PBE run on Li4MnCo3O8 (R-3m) finished: total magnetic moment per atom = 0.12 Bohr magnetons per atom
PBE run on VWSi2 (Pmc21, No. 26) finished: total magnetic moment per atom = 0.18 Bohr magnetons per atom
PBE run on Ga7V13Ti6 (R-3m, No. 166) finished: total magnetic moment per atom = 0.00 Bohr magnetons per atom
r2SCAN run on D03 AlFe3 finished: total magnetic moment per atom = 1.86 Bohr magnetons per atom; vs lab value: saturation moment per atom 1.3 μB
PBE+U run on Eu2Mg3Sb4 (Cmce, No. 64) finished: total magnetic moment per atom = 1.54 Bohr magnetons per atom
PBEsol run on MoFeIr2B2 (Pmn21), -1% biaxial strain in the (010) plane finished: total magnetic moment per atom = 0.33 Bohr magnetons per atom
PBEsol run on MoCrTi4N6 (C2/m, No. 12), +3.6% uniaxial strain along [100] finished: total magnetic moment per atom = 0.20 Bohr magnetons per atom
WC run on CoRu5 (P-3m1, No. 164) finished: total magnetic moment per atom = 0.18 Bohr magnetons per atom
r2SCAN run on BiMn4Ca3O12 (Pm, No. 6) finished: total magnetic moment per atom = 0.65 Bohr magnetons per atom
revTPSS run on Zn3Mn (P-6m2, No. 187) (remark: not the ground state) finished: total magnetic moment per atom = 0.68 Bohr magnetons per atom
r2SCAN run on CoMnB2 (I-4m2, No. 119) finished: total magnetic moment per atom = 0.51 Bohr magnetons per atom; vs lab value: Co0.5Mn0.5B (alloy, Pnma): saturation moment per atom 0.4245 μB (VSM)
PBE run on Sn3Ni8Mn5 (R-3m, No. 166) finished: total magnetic moment per atom = 1.31 Bohr magnetons per atom